trigonal B<sub>3</sub>PAsSb in No. 156 | WC | calculated band gap: 0.42 eV
monoclinic Ga<sub>2</sub>In<sub>2</sub>SSe<sub>3</sub> in No. 8, two-dimensional structure, 2 layers | PBE+D3(BJ) | calculated band gap: 1.19 eV
triclinic Ga<sub>6</sub>In<sub>2</sub>P<sub>6</sub>SbAs in No. 1 | r²SCAN | calculated band gap: 1.04 eV
zincblende beryllium sulfide in No. 216 | HSE06 | calculated band gap: 4.11 eV [experiment: band gap 5.5 eV]
orthorhombic ordered W<sub>0.4</sub>Mo<sub>0.6</sub> in No. 69, (010)-oriented surface, 6.7 Å film | PBEsol | calculated band gap: 0.00 eV
m-hafnium oxide, (001)-oriented surface, 10.4 Å film | HSE06@PBE | calculated band gap: 5.56 eV [experiment: bulk HfO2 (monoclinic, P21/c): band gap 5.7 eV]
trigonal ordered Na<sub>0.5</sub>Li<sub>2.5</sub>Sb in No. 156 | LDA | calculated band gap: 0.55 eV
galena (PbS) in Fm-3m | HSE06 | calculated band gap: 0.70 eV [experiment: band gap 0.42 eV (NaCl type)]
CrCl3, sheet | HSEsol | calculated band gap: 4.07 eV
ordered Sc<sub>0.5</sub>Al<sub>0.5</sub>N, (11-20)-oriented film, about 8 Å thick ({110} on the underlying cubic axes) | PBEsol | calculated band gap: 0.62 eV
defect chalcopyrite zinc indium selenide | HSE06@PBE | calculated band gap: 1.70 eV [experiment: band gap 1.82 eV (defect chalcopyrite, 298 K)]
MoSeS in Pm, sheet, 1 layer | PBEsol | calculated band gap: 1.60 eV [experiment: MoSeS (Janus 1H monolayer, P3m1): optical gap 1.75 eV (monolayer, 77 K, photoluminescence)]
SnHf<sub>3</sub>S<sub>6</sub>Se<sub>2</sub>, two-dimensional structure | rev-vdW-DF2 (remark: doubtful: the gap is so narrow that the bands may be crossed or inverted) | calculated band gap: 0.13 eV
AsBr2Pb2Rb in P-6m2, (11-20) face, 8.6 Å thick layer | HSEsol | calculated band gap: 1.22 eV
tetragonal Li<sub>3</sub>PS<sub>2</sub>Se<sub>2</sub> in No. 113, (100)-oriented surface, 6.2 Å film | LDA | calculated band gap: 2.47 eV
rhombohedral ordered TaS<sub>0.5</sub>Se<sub>1.5</sub> in No. 160, two-dimensional structure, 2 layers | LDA | calculated band gap: 0.00 eV
boron nitride (BN), (110)-oriented film, about 9 Å thick | HSE06@PBE | calculated band gap: 3.77 eV
monoclinic GaIn<sub>5</sub>Te<sub>2</sub>Se<sub>4</sub> in No. 8, two-dimensional structure, 2 layers | r²SCAN+rVV10 | calculated band gap: 1.16 eV
η-Ta<sub>2</sub>N<sub>3</sub> in No. 62, (001)-oriented surface, 8.1 Å film | PBE | calculated band gap: 0.00 eV
rhombohedral B<sub>2</sub>AsSb in No. 160, (11-20)-oriented surface, 3.5 Å film | PBEsol | calculated band gap: 0.98 eV
WMoSe4 in Pmma, sheet, 2 layers | GLLB-SC | calculated band gap: 1.71 eV [experiment: Mo0.5W0.5Se2 (monolayer, P63/mmc): optical gap 1.65 eV (monolayer, 12 K, photoluminescence)]
hexagonal Mn<sub>3</sub>Ir intermetallic in No. 194, (0001)-oriented surface, 6.1 Å film | PBE (remark: doubtful) | calculated band gap: 0.00 eV [experiment: bulk Mn3Ir (L12 (AuCu3 type), Pm-3m): band gap 0 eV (metallic, no gap)]
silicon (Si) | PBE | calculated band gap: 0.75 eV [experiment: band gap 1.1 eV (diamond cubic)]
Bi6Sb2AsPO8Cl2 in P1 | HSE06@PBE | calculated band gap: 1.54 eV